PBE+D3(BJ) run on tungsten(IV) sulfide, ultrathin sheet, two layers, parallel, S over W (remark: doubtful) finished: EA = 3.9 eV
PET-OMat-S (machine-learned potential) run on Pd4SnPbGe2 (P21, monoclinic), 2 + 2 superlattice finished: compression modulus = 102 GPa
PBE+D3(BJ) run on AlAsS2Se2 (P-4, tetragonal) finished: volume = 26 A^3/atom
PBEsol run on layered hexagonal aluminium nitride finished: volume = 10 A^3/atom; vs measured: AlN (P63mc): volume 10.43 Å³/atom (diffraction)
PBE+D3(BJ) run on TiSnS2Te2 (P3m1, trigonal) finished: formation energy = -0.6 eV atom⁻¹
PBEsol run on TiTaW (Imma, orthorhombic) finished: a-axis lattice constant = 5.148 Å, b-axis lattice constant = 5.268 Å, c-axis length = 7.363 Å, density ρ = 13.73 g/cm3, avg. NN distance rNN = 2.737 Å, mean nearest-neighbour (NN) distance of titanium for a coordination number of 6 = 2.614 Å
PBE run on ordered HfTa0.5Nb0.5CN (R3m, rhombohedral), 2 + 2 superlattice finished: density ρ = 12.27 g/cm3, avg. NN distance rNN = 2.241 Å, a-axis lattice constant = 3.189 Å, c-axis length = 62.93 Å, mean nearest-neighbour (NN) distance of niobium for a coordination number of 6 = 2.257 Å, mean nearest-neighbour (NN) distance of tantalum for a coordination number of 6 = 2.243 Å
PBE+D3(BJ) run on Bi2Te3, sheet finished: EA = 4.3 eV
rev-vdW-DF2 run on Ge2SbScSe5, ultrathin sheet, two layers, parallel, Se over Se finished: a-axis lattice constant = 3.965 Å, avg. NN distance rNN = 2.759 Å, thickness t measured between outermost atomic centres = 29.83 Å, centre-to-centre interlayer spacing = 16.71 Å
PET-OMat-S+D3(BJ) (machine-learned potential) run on ordered Cd0.25Zn0.75Se0.25S0.25Te0.5 (P3m1, trigonal), 3 + 3 superlattice finished: volume = 26 A^3/atom
rSCAN run on ordered NiGe0.5Si0.5 (Pmn21, orthorhombic) finished: D(E) averaged from about 0.4 eV below to about 0.4 eV above EF = 0.296 states/eV per atom
r2SCAN run on Zn6SSe5 (Cm, monoclinic) finished: harmonic average of the effective mass of holes over crystal directions = 0.393 m_0
LDA run on platinum(IV) selenide, ultrathin sheet finished: ionization potential (IP) = 5.9 eV
revPBE run on TiGeSi (F222, orthorhombic) finished: theoretical bandgap = 0.0 eV
PBEsol run on Sr2Ca2As2O (Cmm2, orthorhombic), 2 + 2 superlattice finished: electron band mass = 0.26 m_0
r2SCAN run on silver metaniobate (R-3c, rhombohedral) finished: electron band mass = 0.45 m_0